## 2H-WSSe, ε_biax = +1% in the (0001) plane
HSE06@PBE results
theoretical band gap: 1.22 eV
measured: WSSe (P3m1): optical gap = 1.84 eV (film, 1 layer, photoluminescence band centre)

## MnIn2O4 in Fd-3m, -0.75% biaxial strain in the (001) plane
PBE+U results
net spin moment: 0.00 μB per atom

## Pb2TiRuO6 in P4/mmm
PBEsol results
min. optical phonon freq. at Γ (imag. as negative): -60.39 cm⁻¹

## Cu2 Pt1 in Fm-3m, no. 225
LAK results
theoretical band gap: 0.00 eV

## Ge4 O12 Ti1 Zr1 in C2, no. 5
PBE results
remark: doubtful
conduction-band effective mass: 1.72 m_0

## In2Ga3N5 in C2, -3% uniaxial strain along [010]
PBEsol results
conduction-band effective mass: 0.08 m_0

## Ag1 F6 Fe2 in P4_2nm, no. 102
PBE+U results
net spin moment: 0.11 μB per atom

## Pb2 S2 Se1 Sn1 in Imm2, no. 44
LDA results
remark: doubtful: it includes the strain energy of another functional's geometry
E_f: -0.54 eV/atom

## Cu2Sb2Se5, sheet, +1% biaxial strain in its plane
PBE results
vacuum work function: 5.03 eV

## Ba1 Mg1 O8 Si2 Sr2 in P-3m1, no. 164
HSE06@PBE results
theoretical band gap: 6.49 eV

## AlBNP in Cm, +0.5% uniaxial strain along [001]
PBEsol results
volume per atom: 11.8 Å^3/atom

## Mo5 Ti1 in P4/mmm, no. 123, ε_[100] = +2%, uniaxial
r2SCAN results
theoretical band gap: 0.00 eV

## CdZn7S8 in P3m1, +3.6% shear strain between [0001] and [1-100]
PBE results
strain-induced change in total energy: 2.145 meV atom⁻¹
shear component of the stress tensor: 0.911 GPa

## Au1 Th1 in Cmcm, no. 63, +3% biaxial (001) strain at constant perpendicular cell length
r2SCAN results
near-Fermi-level density of states (DOS, window half-width ≈ 0.2 eV): 1.114 states/eV per atom
Fermi velocity averaged over the Fermi surface: 3.192 10⁵ m/s
strain-induced change in total energy: 28.87 meV atom⁻¹
average in-plane normal stress (+ tensile, − compressive): 5.501 GPa

## Cu1 Pb1 S2 in P4/mmm, no. 123
r2SCAN results
near-Fermi-level density of states (DOS, window half-width ≈ 0.2 eV): 0.554 states/eV per atom
Fermi velocity averaged over the Fermi surface: 5.037 10⁵ m/s

## Ba3 O9 Ti2 Zr1 in Pmm2, no. 25, pressurized to 3 GPa
HSE06 results
theoretical lowest direct band-gap energy E_dir: 3.964 eV

## Mo1 S2 Se2 W1, freestanding sheet, uniaxial Δa/a_0 = +1.6%, with a the shortest lattice vector
HSE06 results
theoretical lowest direct band-gap energy E_dir: 1.945 eV

## C5 Ta4 in I4/m, no. 87, ε_biax = -1% in the (001) plane
PBE results
a: 6.980 Å
c: 4.412 Å
density: 12.11 g cm⁻³
mean nearest-neighbour distance: 2.148 Å
distance from carbon to the closest atom in its first coordination shell: 2.144 Å
longest C–neighbour distance in the first coordination sphere: 2.246 Å

## Ag1 In1 Se1 in Pmmm, no. 47, pressurized to 15 GPa
PET-OMat-S (machine-learned potential) results
volume per atom: 22.4 Å^3/atom

## Hf1 P1 Pd1 Si1 in P4/nmm, no. 129
PBEsol results
volume per atom: 15.5 Å^3/atom

## Ba2 Cu1 S3 in P-6, no. 174
PBEsol+D3(BJ) results
near-Fermi-level density of states (DOS, window half-width ≈ 0.2 eV): 0.803 states/eV per atom
spin polarization near the Fermi level: -21.19 %
max. atomic spin moment m_s: 0.244 μB

## ordered W0.75Mo0.25Se2 in Imm2, no. 44
r2SCAN+rVV10 results
theoretical band gap: 0.92 eV

## Ca2 F8 Pb1 Sn1 in P4mm, no. 99
PBE+D3(BJ) results
conduction-band effective mass: 0.66 m_0

## Co1 Ni3 Si8 in Pm-3m, no. 221
GFN1-xTB (tight binding) results
volume per atom: 14.5 Å^3/atom

## As1 Na1 Zn1 in P4/nmm, no. 129, ε_biax = +2.25% in the (001) plane
r2SCAN results
theoretical band gap: 0.66 eV

## As1 Ga3 Sb2 in P3m1, no. 156
PBE results
a: 4.292 Å
c: 10.50 Å
density: 5.228 g cm⁻³
mean nearest-neighbour distance: 2.588 Å

## Sn2Sb2Te5 in P1
HSE06 results
remark: doubtful: the step to a band edge, which was taken from another method's bands, may not hold here
theoretical band gap: 0.00 eV

## Ag1 Pt1 Ru2 in P3m1, no. 156, ε_biax = +1.5% in the (0001) plane
PBEsol results
near-Fermi-level density of states (DOS, window half-width ≈ 0.4 eV): 0.709 states/eV per atom
average in-plane normal stress (+ tensile, − compressive): 7.248 GPa

## Mn1 V3 Zr2 in R-3m, no. 166
PBEsol results
volume per atom: 15.4 Å^3/atom

## Ac2 Sn1 Zn1 in Fm-3m, no. 225, ε_biax = +0.5% in the (001) plane
r2SCAN results
min. optical phonon freq. at Γ (imag. as negative): 79.99 cm⁻¹

## Ge1 Pd2 Pt2 Si1 in Cm, no. 8, ε_[010] = +2.4%, uniaxial
r2SCAN results
longest Pd–neighbour distance in the first coordination sphere: 3.049 Å
mean transverse strain ε_trans: -0.989 %

## Li2 Nb1 O6 Sb1 in R-3, no. 148
PBE results
theoretical band gap: 2.66 eV